DFT results

[MACE-MPA-0 (machine-learned potential)] N2NbV in P-3m1, trigonal (remark: without LO-TO splitting): ω_max(Γ) = 482 cm-1
[PBE+D3(BJ)] NbOI2 in C2, -2% uniaxial strain along [001]: lowest optical-branch frequency at the BZ center (negative for an imaginary mode) = 53.16 cm-1
[rev-vdW-DF2] InAgO in Pma2, +1.6% uniaxial strain along [010], other dimensions held: mean nearest-neighbour distance = 2.151 Å, smallest first-neighbour distance of indium = 2.164 Å, first-shell In bond distance (max.) = 2.181 Å
[PET-OMat-S (machine-learned potential)] Cd2ZnSe2Te in Immm: polycrystalline shear modulus in the Voigt-Reuss-Hill approximation = 22.19 GPa, isotropic Young's modulus in the Voigt–Reuss–Hill (VRH) scheme = 58.73 GPa
[WC] N3Sc2Y in C2/m, monoclinic, ordered C2/m structure with 44% unlike-atom pairs (remark: doubtful: it includes the strain energy of another functional's geometry): energy difference ΔE with respect to the C2/m arrangement having 50% dissimilar-atom pairs = -8.377 meV atom⁻¹
[PBE] Ru2Cu in Fm-3m, on the lattice of Al2Cu: N(E) within ~0.2 eV of E_F = 1.749 states/eV per atom, Fermi velocity averaged over the Fermi surface = 3.128 10⁵ m/s
[GFN1-xTB (tight binding)] ordered W0.25Mo0.75S2 in Imm2, orthorhombic, uniaxial [100] strain of -1.5%: CBM effective mass = 0.90 m_0
[PBE] Sn2SSe in Pmm2, -2% biaxial strain in the (001) plane: lattice parameter a = 4.109 Å, cell parameter along the b axis = 5.842 Å, c-axis length = 4.370 Å, mass per unit volume = 5.516 g/cc, mean nearest-neighbour distance = 2.835 Å, smallest first-neighbour distance of tin = 2.763 Å
[PBE+D3(BJ)] ordered In0.25Ga0.75Se in Cm, monoclinic, uniaxial [100] strain of +2.25%: atomic volume = 26 A^3/atom
[LDA] Ba2P2Pb in Cmc21, orthorhombic, constrained to the Ba2PbAs2 lattice: theoretical minimum direct band gap = 0.575 eV
[WC] S4SnSr2 in Ama2, orthorhombic: theoretical minimum direct band gap = 2.452 eV
[PBEsol] PbSi3C2Ge2 in Cm, +1% biaxial strain in the (001) plane: theoretical E_g = 0.0 eV
[PBEsol] HfO4Sn in P-421m, tetragonal, uniaxial [110] strain of +1.5%: reciprocal of the direction-averaged inverse hole effective mass = 1.708 m_0, E_strain = 2.827 meV atom⁻¹, σ_uniaxial (tensile > 0) = 5.174 GPa
[GFN1-xTB (tight binding)] MgPb4Se3Te2 in Cm, monoclinic, +0.75% [100]/[010] shear strain: E_strain = -4.176 meV atom⁻¹, tangential stress = -0.133 GPa
[LDA] CaO2SeTi in Pmm2, orthorhombic: lowest optical-branch frequency at the BZ center (negative for an imaginary mode) = -187.0 cm-1
[LDA] Mg2VO4 in Fd-3m, spins alternating (001) planes: mass per unit volume = 3.884 g/cc, mean nearest-neighbour distance = 1.872 Å [observed: Mg2VO4 (spinel, Fd-3m): density = 3.66 g/cm³ (X-ray density)]
[PBEsol] As2GaIn6P5 in I4mm, tetragonal, +0.8% biaxial strain parallel to (001) (remark: doubtful: the average over energy may be far from the value at the Fermi level itself, and can even change the other way): N(E) within ~0.4 eV of E_F = 0.456 states/eV per atom
[LDA] CrPb2O5 in C2/m: theoretical E_g = 1.4 eV [observed: CrPb2O5 (C2/m): band gap = 2.4 eV (film, spectral photoconductivity)]
[PW91] SnGeN2 in Ima2, +1% biaxial strain in the (001) plane: theoretical minimum direct band gap = 1.538 eV
[GW (G0W0@LDA)] rhombohedral BaTiO3 in R3m: theoretical minimum direct band gap = 4.003 eV [observed: BaTiO3 (P4mm): smallest direct gap = 3.05 eV (298 K, optical absorption)]
[PBEsol] Sc2BiAlO6 in R3: reciprocal of the direction-averaged inverse hole effective mass = 1.769 m_0
[revTPSS] KLaO6Ti2 in Amm2, orthorhombic: CBM effective mass = 0.96 m_0
[PET-MAD-S 1.6 (machine-learned potential)] BiGaH2Te2 in Pmm2, orthorhombic: atomic volume = 23 A^3/atom
[PBE] ordered Mg0.4Cd0.2Zn0.4O in R3m, rhombohedral, +2.25% (10-10) biaxial strain, out-of-plane dimension fixed: CBM effective mass = 0.18 m_0
[PBEsol] half-Heusler AsCoZr: bulk modulus = 168 GPa
[MACE-MPA-0+D3(BJ) (machine-learned potential)] MgCdZn3O5 in R3m: lowest optical-branch frequency at the BZ center (negative for an imaginary mode) = 42.68 cm-1
[PBEsol] BiGeMgN in P3m1, trigonal: mass per unit volume = 6.183 g/cc, mean nearest-neighbour distance = 2.151 Å, lattice parameter a = 3.810 Å, c-axis length = 6.835 Å, avg. NN distance at the Bi site (3 neighbors) = 2.687 Å
[PET-MAD-S 1.6 (machine-learned potential)] SbGaS2Te in Imm2: atomic volume = 31 A^3/atom
[PBE] stannic oxide in I4/m, tetragonal, uniaxial [001] strain of +0.8%: mean transverse normal strain = -0.255 %
[MS2] LiRuGa2 in Fm-3m: N(E) within ~0.2 eV of E_F = 0.406 states/eV per atom, Fermi velocity averaged over the Fermi surface = 7.160 10⁵ m/s
[SevenNet-l3i5 (machine-learned potential)] ordered In1.5Ga0.5O3 in R-3, rhombohedral: formation energy = -1.6 eV/atom
[PBE] ordered GaSe0.5S0.5, free-standing 2D crystal (remark: doubtful): reciprocal of the direction-averaged inverse hole effective mass = 2.733 m_0